## YInCl2, two-dimensional structure, bilayer, one layer rotated by 180°, Cl directly above Y
LDA results
D(E) averaged from about 0.2 eV below to about 0.2 eV above EF: 0.984 states/eV per atom
adhesion energy between the two layers: 0.203 J/m2

## trigonal CdHgZn2S2Se2 in P3m1, periodic 3/3 multilayer
LDA results
hole effective mass (harmonic mean over directions): 0.198 mₑ

## orthorhombic TaNbGa6 in Cmme, periodic 2/2 multilayer
PET-OMat-S (machine-learned potential) results
enthalpy of formation: -0.23 eV atom⁻¹

## BaSrO4 in P4/mmm, 1 + 1 superlattice
GW (G0W0 from PBE) results
theoretical Eg: 4.41 eV

## InGaSeTe, two-dimensional structure, bilayer, parallel stacking, Se over Te
PBE0@PBE results
remark: doubtful
IP: 5.36 eV

## hexagonal BaSrMn2O6 in P-6m2, periodic 1/1 multilayer
r²SCAN results
atomic volume: 13.1 Å^3/atom

## tetragonal NaAgSe in P4/nmm, periodic 1/1 multilayer
PBEsol results
enthalpy of formation: -0.50 eV atom⁻¹

## monoclinic Zr2PdPtSi4 in Pm, periodic 1/1 multilayer
PBE results
theoretical Eg: 0.00 eV

## Y3Si2F in P-4m2
PBEsol results
D(E) averaged from about 0.4 eV below to about 0.4 eV above EF: 0.686 states/eV per atom

## MnP-type platinum monogermanide
MS2 results
remark: doubtful: it includes the strain energy of another functional's geometry
enthalpy of formation: -0.49 eV atom⁻¹
experimental value: formation enthalpy = -90.79 kJ/mol (direct synthesis calorimetry)

## monoclinic Li2Cu2TiS4 in Cm, periodic 2/2 multilayer
PBE results
average nearest-neighbor distance around Cu (CN = 4): 2.368 Å
average nearest-neighbor distance around Li (CN = 4): 2.466 Å

## molybdenum disulphide (MoS2), two-dimensional structure
HSE03 results
CBM depth below vacuum: 4.04 eV

## orthorhombic TaVNbCN2 in Amm2, periodic 2/2 multilayer
PBEsol results
enthalpy of formation: -0.91 eV atom⁻¹

## antiperovskite lithium oxybromide in Pm-3m
LDA results
atomic volume: 11.9 Å^3/atom
experimental value: volume = 13.35 Å³/atom (diffraction)

## LaAg2 in P6/mmm
r2SCAN+D3(BJ) results
enthalpy of formation: -0.27 eV atom⁻¹

## Ga2SeS, two-dimensional structure
rSCAN results
remark: doubtful
IP: 6.29 eV

## tantalum diselenide (TaSe2), two-dimensional structure, 2L, θ = 180°, Se atop Se
LDA results
theoretical Eg: 0.00 eV

## orthorhombic Mg3Sb2As2P2 in Cmm2, periodic 1/1 multilayer
rVV10 results
enthalpy of formation: -0.11 eV atom⁻¹

## trigonal IrNiPtCu3 in P3m1, periodic 2/2 multilayer
PBE results
degree of spin polarisation around EF: -17.65 %

## tetragonal Mg2ZnCdTe4 in P-4m2, periodic 1/1 multilayer
PET-MAD-S 1.6+D3(BJ) (machine-learned potential) results
bulk modulus: 40 GPa

## orthorhombic Y2HfTiC8 in Pmmm, periodic 2/2 multilayer
PBEsol results
atomic volume: 9.7 Å^3/atom

## Bi2S3, sheet, two layers, parallel, S over Bi
HSE06@PBE results
theoretical Eg (direct): 1.475 eV

## cubic FeW in Pm-3m, periodic 1/1 multilayer
WC results
net magnetic moment μ: 0.86 μB per atom

## TaS2, sheet, two layers, turned 180°, S over a hollow
rev-vdW-DF2 results
electron work function: 6.16 eV

## Ni2GeAl in P4/mmm
r²SCAN results
theoretical Eg: 0.00 eV

## trigonal LiInAu2B4C4 in P-3m1, periodic 1/1 multilayer
r2SCAN+rVV10 results
D(E) averaged from about 0.4 eV below to about 0.4 eV above EF: 0.268 states/eV per atom

## hexagonal LiAgF2 in P63/mmc
PET-MAD-S 1.6 (machine-learned potential) results
atomic volume: 11.0 Å^3/atom

## tetragonal Ti6AlInC2 in P4/mmm, periodic 1/1 multilayer
PBE results
D(E) averaged from about 0.4 eV below to about 0.4 eV above EF: 0.690 states/eV per atom

## In2GaAlAs2P2 in Pmm2, 2 + 2 superlattice
PBE results
average nearest-neighbor distance around P (CN = 4): 2.500 Å

## bct tin in I4/mmm
PBE results
D(E) averaged from about 0.4 eV below to about 0.4 eV above EF: 0.546 states/eV per atom
Drude plasma energy ħω_p averaged over directions: 10.78 eV
intraband plasma frequency ωp (E ∥ ab): 10.90 eV
intraband plasma frequency ωp (E ∥ c): 10.53 eV
(ρλ)_avg over directions: 6.464 10⁻¹⁶ Ω m²
resistivity–mean free path product in the basal plane: 6.283 10⁻¹⁶ Ω m²

## orthorhombic TaCrP2 in Imm2
PBE results
remark: doubtful
net magnetic moment μ: 0.05 μB per atom

## tungsten disulphide (WS2), two-dimensional structure
LDA results
theoretical Eg: 1.91 eV